We ran DFT (PBE) on PbSnO3 [Amm2] (+2.25% biaxial strain parallel to (010)) and found that its lattice constant a is 4.212 Å, its lattice constant b is 5.766 Å, its lattice constant c is 6.043 Å, its density is 8.462 g/cm³, its mean distance to the nearest neighbour is 2.131 Å and its shortest distance from Pb to its first shell of neighbours is 2.397 Å. Measurements on unstrained PbSnO3 (phase not stated) find a density of 8.1 g/cm³. When CaLaAuSi3 [Amm2] is calculated with CHGNet 0.3.0 (machine-learned potential), the volume is 22.1 Å³/atom. We ran DFT (PBE) on Ga2AlSb3 [P3m1] and found that its shear modulus (Hill average) is 28.37 GPa, its Young's modulus (Hill average) is 70.48 GPa, its elastic constant C11 is 87.64 GPa, its elastic constant C12 is 26.96 GPa, its elastic constant C13 is 21.91 GPa and its elastic constant C33 is 93.52 GPa. When a two-dimensional crystal of Mo2SSe3 is calculated with DFT (PBEsol) (remark: doubtful), the electron affinity is 3.73 eV. We ran DFT (PBEsol) on B5P3As2 [R3m] (uniaxial [0001] strain of +3%, laterally clamped) and found that its lowest optical phonon at the zone centre (negative if imaginary) is 104.4 cm⁻¹, its mean electronic relative permittivity is 9.668, its long-wavelength refractive index (mean over directions) is 3.109 and its birefringence (extraordinary less ordinary index) is 0.092. We ran rigid-ion Morse (force field) on SnGeSi2O8 [Pm] (+2.4% axial strain in the [001] direction) and found that its volume is 9.5 Å³/atom. We ran DFT (PBE) on Li2Co3NbO8 [R-3m] and found that its hole mass (harmonic mean over directions) is 2.778 m_e. We ran PET-MAD-S 1.6 (machine-learned potential) on SbAlNP [R3m] and found that its lowest optical phonon at the zone centre (negative if imaginary) is 106.2 cm⁻¹. We ran DFT (PBEsol) on a two-dimensional crystal of MnFeTe2 (ΔL/L_0 = +2% along the in-plane direction orthogonal to a shortest lattice vector, other dimensions clamped) and found that its net magnetic moment is 0.95 μB/atom. When CaTiO3 [P4mm] is calculated with DFT (PBE), the volume is 12.8 Å³/atom. In experiments on CaTiO3 (Pnma), the volume is 11.17 Å³/atom (298 K, diffraction). We ran DFT (PBE) on cubic TiC (-1% axial strain in the [001] direction) and found that its density of states within about 0.2 eV of the Fermi level is 0.151 states/eV per atom, its mean Fermi velocity is 5.619 10⁵ m/s, its energy relative to the unstrained cell is 1.560 meV/atom and its uniaxial stress, positive in tension is -4.854 GPa. We ran HSE06 hybrid DFT on a sheet of HfZrTiSe6 (-0.75% biaxial strain in its plane) (remark: doubtful: the step to a band edge, which was taken from another method's bands, may not hold here) and found that its electron affinity is 5.01 eV. When Fe5Co4Pt [P4/mmm] is calculated with MS2, the density of states within about 0.2 eV of the Fermi level is 0.548 states/eV per atom, the spin polarisation near the Fermi level is -50.35 % and the largest spin moment on one atom is 3.005 μB. When CsKAgAuCl6 [F-43m] is calculated with PBE+D3(BJ)+SOC, the density of states within about 0.2 eV of the Fermi level is 0.239 states/eV per atom. When MgTe [Fm-3m] (initial structure: P3121) is calculated with PET-MAD-S 1.6+D3(BJ) (machine-learned potential), the bulk modulus is 47 GPa. When Ge3Si3N8 [Pm] (-0.75% biaxial strain parallel to (001)) is calculated with SCAN, the mean electron effective mass is 0.36 m_e. We ran PBE+D3 on B1 ZnO and found that its volume is 10.0 Å³/atom. Experimentally, ZnO (P63mc) has a volume of 11.90 Å³/atom (298 K, diffraction). When Mo2IrCo [P3m1] is calculated with DFT-LDA, the theoretical band gap is 0.00 eV. When Cs5NaSe3 [P-62m] is calculated with PET-OMAD-S (machine-learned potential) (remark: without LO-TO splitting), the highest zone-center phonon frequency is 226 cm-1. We ran PBE+D3(BJ) on WS2 [P63/mmc] (+1.5% biaxial strain parallel to (0001)) and found that its theoretical smallest direct gap is 1.639 eV. In experiments on WS2 (P63/mmc), the smallest direct gap is 1.97 eV (roughly, as the A exciton's energy, at an unstated temperature, by spectroscopic ellipsometry, on exfoliated multilayer flakes). When MnCo3 [Pm-3m] is calculated with PET-OMat-S (machine-learned potential), the formation energy is 0.04 eV/atom. When As2Te2S [R3m] is calculated with rev-vdW-DF2, the formation energy is -0.09 eV/atom. We ran MACE-MPA-0+D3(BJ) (machine-learned potential) on Ta2O5 [C2/m] (initial space group C2/m) and found that its formation energy is -2.99 eV/atom. Experimentally, Ta2O5 (phase not stated) has a formation enthalpy of -489 kcal/mol (298 K). We ran PW91 on TiRuO3 [R3c] and found that its mean electron effective mass is 1.38 m_e.